First-principles data

[GGA-PBEsol] BaAuNiGa in R3m: computed band-gap energy = 0.0 eV
[MACE-MPA-0 (machine-learned potential)] Hg2Ag3 in #12: enthalpy of formation = 0.0 eV per atom
[r²SCAN] Ti4CN3 in #10: electronic density of states near the Fermi level (within about 0.2 eV) = 0.335 states/eV per atom
[GGA-PBEsol] tetragonal PbTiO3 in P4mm, +1% uniaxial strain along [100]: computed band-gap energy = 1.7 eV
[GGA-PBEsol] Sc4ZrCu in #123: enthalpy of formation = -0.1 eV per atom
[LDA] CoSnF6 in R-3 (remark: doubtful: it relaxed to a cell whose proportions differ from the given one's by over 8%): enthalpy of formation = -2.4 eV per atom
[r2SCAN-L] Ti4IrCu3 in #99: enthalpy of formation = -0.3 eV per atom
[MACE-MPA-0 (machine-learned potential)] LiSc2TaO6 in R3: C44 = 52.29 GPa, ν (Hill average) = 0.236, longitudinal wave speed c_L in a polycrystal = 5.815 km/s, polycrystalline shear wave velocity = 3.419 km/s, Debye temperature from elastic constants = 494.2 K
[r²SCAN] MgLa2SiO6 in #148: volume = 11 Å3/atom
[OFR2] SrCaLa4In2N2 in I4/mmm: electronic density of states near the Fermi level (within about 0.2 eV) = 0.490 states/eV per atom
[HISS] PdAuNiSn2 in #156: computed band-gap energy = 0.0 eV
[TM] C15 ZrCo2, -1.6% axial strain in the [001] direction: volume = 13 Å3/atom [measured: unstrained ZrCo2 (Fd-3m): volume 13.89 Å³/atom (diffraction)]
[GGA-PBEsol] Al6P3As2Sb in P3m1 (remark: doubtful: the gap is so narrow that the bands may be inverted): hole effective mass (harmonic mean over directions) = 0.280 m₀
[MACE-MPA-0 (machine-learned potential)] cubic antiperovskite Sr3SnO, (001)-plane biaxial strain: +1.2% (remark: without LO-TO splitting): top zone-centre optical mode = 231 1/cm
[GAM] Ba2LaNbO6 in #148, (0001)-plane biaxial strain: -1.6%: direction-averaged optical dielectric constant = 4.800, n_avg (long-wavelength limit, mean over directions) = 2.191, optical anisotropy Δn (n_e − n_o) = -0.021
[r²SCAN] Ca2PdZn2 in #71: electronic density of states near the Fermi level (within about 0.2 eV) = 0.531 states/eV per atom, direction-averaged Drude plasma frequency = 4.755 eV, orientationally averaged ρλ figure of merit = 13.96 10⁻¹⁶ Ω m²
[r²SCAN] ordered HgSe0.75Te0.25 in #156: calculated density = 7.802 g/cm³, average nearest-neighbor distance = 2.698 Å, a-axis length = 4.441 Å, c = 14.54 Å, average Hg-site bond length (4 nearest neighbors) = 2.723 Å
[GGA-PBEsol] Ta5NbC3 in #8: enthalpy of formation = -0.6 eV per atom
[LDA] Au3Zn in #123: min. optical phonon freq. at Γ (imag. as negative) = 79.74 1/cm
[GFN1-xTB (tight binding)] B2PAs in #115, -3.6% uniaxial deformation along [100], cell otherwise fixed: computed direct band gap = 1.361 eV
[GGA-PBEsol] TaTiC2 in #123: phonon-induced electrical resistivity parallel to the basal plane at room temperature = 13.60 μΩ cm, phonon-limited electrical resistivity ρ_c at room temperature = 12.87 μΩ cm, electron-phonon coupling constant λ = 0.470, electronic mean free path ℓ at room temperature = 7.310 nm
[MACE-MPA-0 (machine-learned potential)] ScPt2Si2 in #12: G_VRH = 58.65 GPa, Young's modulus (Voigt–Reuss–Hill average) = 157.8 GPa, ν (Hill average) = 0.345, longitudinal wave speed c_L in a polycrystal = 5.048 km/s, polycrystalline shear wave velocity = 2.457 km/s, Debye temperature from elastic constants = 320.9 K
[rVV10] CoRh3Se8 in #166: electronic density of states near the Fermi level (within about 0.4 eV) = 0.795 states/eV per atom, C11 = 90.55 GPa, C12 = 56.44 GPa, C13 = 27.71 GPa, C33 = 68.59 GPa, C44 = -2.22 GPa
[PET-MAD-S 1.6 (machine-learned potential)] NaBrCl2 in #194: volume = 30 Å3/atom
[optB88-vdW] BaTi2Ir2 in #139: electronic density of states near the Fermi level (within about 0.2 eV) = 0.995 states/eV per atom
[GGA-PBEsol] MoPt in #123: electronic density of states near the Fermi level (within about 0.2 eV) = 0.888 states/eV per atom, ⟨v_F⟩ = 4.547 10⁵ m/s
[OFR2] InGa2Sn in P4/mmm (remark: doubtful): ⟨v_F⟩ = 11.15 10⁵ m/s
[GGA-PBEsol] ordered Sc0.25Ga0.5Al0.25N in #115: Debye temperature from elastic constants = 566.3 K
[r²SCAN] V2TaNbN4 in P3m1: calculated density = 7.629 g/cm³, average nearest-neighbor distance = 1.939 Å, a-axis length = 3.307 Å, c = 9.920 Å, average V-site bond length (4 nearest neighbors) = 1.940 Å
[LDA] Pb2SbAsO4I2 in #38 (remark: doubtful: it includes the strain energy of another functional's geometry): ΔE_mix vs. Cmcm PbSbO2I and Cmcm PbAsO2I = 5.625 meV/atom
[r²SCAN] Zr2TiAu in #123, in the unit cell of Zr2TiCu: electronic density of states near the Fermi level (within about 0.2 eV) = 0.804 states/eV per atom, direction-averaged Drude plasma frequency = 3.588 eV, Drude plasma frequency for light polarized in the basal plane = 3.990 eV, ħω_p,c = 2.605 eV, orientationally averaged ρλ figure of merit = 13.31 10⁻¹⁶ Ω m², basal-plane ρλ = 10.82 10⁻¹⁶ Ω m²
[HSE] Mn3Ni2 in #71 (remark: doubtful): volume = 15 Å3/atom